First-principles data

We ran r2SCAN on ordered GeS0.5Te0.5 (Cm) (-2% biaxial strain in the (001) plane) and found that its electron effective mass is 0.25 m_0.
We ran PBE on ZrNbF6 (Fm-3m) (+1% biaxial strain in the (111) plane, other dimensions held) and found that its DOS within ~0.2 eV of EF is 1.128 states/eV per atom and its average in-plane stress (tensile positive) is 1.777 GPa.
We ran GFN1-xTB (tight binding) on ordered WS0.75SeTe0.25 (Cm) (-0.8% uniaxial strain along [010]) and found that its cell volume per atom is 18.1 Å³/atom.
When BaCo3Ir4O12 (Im-3) is calculated with PBE+U, the ΔHf is -1.36 eV atom⁻¹.
We ran LDA on nickel monogermanide (Pnma) (on the lattice of NiSi) and found that its DOS within ~0.2 eV of EF is 0.262 states/eV per atom.
When CoCu (R-3m) is calculated with WC (remark: without LO-TO splitting), the top zone-centre optical mode is 276 cm-1.
We ran r²SCAN+SOC on an ultrathin sheet of ordered Hf0.5Zr0.5Se5 (+1% biaxial strain in its plane) and found that its EA is 5.23 eV.
We ran PBE on ordered Ta0.5Nb0.5P (Pmm2) and found that its longest Ta–X distance (X = first-shell neighbor) is 2.545 Å.
When CaMnO2 (I41/amd) is calculated with PBE, the frequency of the lowest Γ-point optical mode (negative values denote imaginary frequencies) is 43.46 cm-1.
We ran optB88-vdW on CoPtNi2Si4 (Pm) and found that its DOS within ~0.2 eV of EF is 0.284 states/eV per atom.
In experiments on ZnSe (P63mc), the volume is 22.39 Å³/atom (diffraction). We ran revPBE on wurtzite ZnSe (P63mc) and found that its cell volume per atom is 24.1 Å³/atom.
When SnReS4 (P-6m2) is calculated with r²SCAN+rVV10, the DOS within ~0.2 eV of EF is 0.333 states/eV per atom.
When an ultrathin sheet of Sb2OTe2 (-1.5% biaxial strain in its plane) is calculated with PBE, the average nearest-neighbor distance is 2.505 Å, the geometric thickness (center to center of the outermost atoms) is 4.266 Å, the shortest bond length from Te to its first coordination sphere is 2.789 Å and the longest Te–X distance (X = first-shell neighbor) is 3.059 Å.
When SnSi3 (C2) is calculated with GFN1-xTB (tight binding), the cell volume per atom is 20.5 Å³/atom.
When PbSi4C5 (R3m) is calculated with GFN1-xTB (tight binding) (remark: without LO-TO splitting), the top zone-centre optical mode is 876 cm-1.
When Ca3ZnF8 (Cmmm) (-1.2% biaxial strain in the (100) plane) is calculated with PBE, the cell volume per atom is 15.2 Å³/atom.